PBEsol predicts that MgGeSi2N4 [I-4, tetragonal] (at 8 GPa) (remark: doubtful: the gap is so narrow that the bands may be crossed or inverted) has a theoretical min. direct gap of 1.141 eV.
PBEsol predicts that cubic strontium nickel tungstate [Fm-3m, cubic] (remark: doubtful) has a hole eff. mass (directional harmonic avg.) of 0.696 m0.
vdW-DF-C09 predicts that intermetallic WCoNi2 [F-43m, cubic] has a density of electronic states g(E) within roughly 0.2 eV on either side of the Fermi level of 1.118 states/eV per atom and an avg. Fermi velocity vF of 2.032 10⁵ m/s.
PBE+U predicts that NaMn2InSe4 (sodium manganese indium selenide) [I-42m, tetragonal] has a maximum atom-resolved spin moment of 4.541 μB.
PBEsol predicts that ordered Sn0.25Si0.75O2 [C2, monoclinic] (remark: doubtful) has a hole eff. mass (directional harmonic avg.) of 4.118 m0.
r2SCAN predicts that intermetallic GdIn [Pm-3m, cubic] has an avg. Fermi velocity vF of 5.200 10⁵ m/s and a maximum atom-resolved spin moment of 6.968 μB.
PET-OMat-S (machine-learned potential) gives ordered AlP0.5Sb0.5 [R3m, rhombohedral] (at 2 GPa) a cell volume per atom of 24.5 Å³ per atom.
PBEsol predicts that ordered Ge0.25Si0.75 [R3m, rhombohedral] (+1.5% equibiaxial strain in (0001), other strain components zero) has a ⟨dNN⟩ of 2.382 Å, a min. Si–1NN distance of 2.360 Å and a largest Si–ligand distance in the first coordination shell of 2.415 Å.
PBE gives AgCrTe2 [R3m] a cell volume per atom of 26.5 Å³ per atom.
PBE+D3(BJ) gives Pt3S2Se4 [C2/m, monoclinic] a lowest optical phonon frequency at Γ (imaginary shown as negative) of 98.09 1/cm.
r2SCAN predicts that LiScRu2O6 (lithium scandium ruthenium oxide) [I-42m, tetragonal] has a theoretical band-gap energy of 0.00 eV.
PBE+U predicts that K2Mn8O17 (potassium manganese oxide) [C2/m, monoclinic] has a maximum atom-resolved spin moment of 3.370 μB.
revPBE+D3(BJ) gives LiAgGeS3 [P21] a cell volume per atom of 20.2 Å³ per atom.
SevenNet-0 (machine-learned potential) predicts that YMg2 Laves phase has a ΔEf of -0.09 eV/atom. Experimentally, YMg2 (P63/mmc) has a formation enthalpy of -36.01 kJ/mol (calorimetry).
MACE-MPA-0 (machine-learned potential) gives intermetallic AgCuAu [I4mm, tetragonal] (at 16 GPa) a cell volume per atom of 14.4 Å³ per atom.
r2SCAN+D3(BJ) gives In5Ga3Se5S3 [Pm, monoclinic] ((001) in-plane biaxial strain of +1%) an average electron effective mass of 0.15 m0.